Simulation summary

[G0W0 with spin-orbit coupling] chalcopyrite SnMgAs2 (space group I-42d): computed band gap = 1.37 eV
[DFT-HSE06] Cu2In2SiS6 (space group Cc): computed band gap = 1.69 eV
[DFT-r2SCAN] Sr5Mg4In4 (space group I4/m): computed band gap = 0.00 eV
[DFT-r2SCAN] Y11Ge10 (space group I4/mmm): computed band gap = 0.00 eV
[DFT-r2SCAN] AuRuLa2 (space group Amm2): computed band gap = 0.00 eV
[r2SCANh] defect chalcopyrite Ga2ZnS4 (space group I-4): computed band gap = 3.59 eV
[DFT-HSE06] CePO4 (space group P6222): computed band gap = 4.70 eV
[DFT-HSE06] Cd4HgTe5 (space group R3m): computed band gap = 1.03 eV [observed: Cd4HgTe5 (alloy, F-43m): band gap = 1.05 eV (300 K, optical transmission)]
[an optimally tuned hybrid with spin-orbit coupling] Be2MgTe3 (space group Cc): computed band gap = 3.09 eV
[DD-RSH-CAM with spin-orbit coupling] ZnMg2S3 (space group Cc): computed band gap = 5.02 eV
[an optimally tuned hybrid with spin-orbit coupling] orthorhombic ZnAs: computed band gap = 0.81 eV [observed: band gap = 0.9 eV (diffuse reflectance)]
[DFT-HSE06] Mg2TeS (space group R3m): computed band gap = 2.36 eV
[HSE06 with spin-orbit coupling] thenardite (Na2SO4) (space group Fddd): computed band gap = 7.15 eV
[r2SCAN+U] NbGaI8 (space group C2/m): computed band gap = 1.17 eV
[DFT-HSE06] Au6K4S5 (space group P-62c): computed band gap = 2.29 eV
[optB86b-vdW] Sn2Sb2Se5 (space group P-3m1): computed band gap = 0.00 eV
[DFT-HSE06] Mg2Te3O8 (space group C2/c): computed band gap = 4.92 eV
[DFT-HSE06] Rb2S2 (space group P-62m): computed band gap = 2.68 eV
[DFT-r2SCAN] KTaO8P2 (space group P21/c): computed band gap = 4.75 eV
[DD-RSH-CAM with spin-orbit coupling] SrIn2O4 (space group Pnma): computed band gap = 4.56 eV [observed: optical gap = 3.8 eV (from a Tauc plot, at an unstated temperature, by diffuse reflectance, on a powder)]
[DD-r2SCANH with spin-orbit coupling] chalcopyrite CdSiAs2 (space group I-42d): computed band gap = 1.45 eV [observed: band gap = 1.6 eV (chalcopyrite, 298 K)]
[DFT-r2SCAN] Pt2CuSi4 (space group R-3m): computed band gap = 0.00 eV
[HSEsol] FeBaF4 (space group Cmc21): computed band gap = 3.80 eV
[DD-r2SCANH with spin-orbit coupling] Ga2Ru (space group Fddd): computed band gap = 0.43 eV [observed: optical gap = 0.85 eV (298 K)]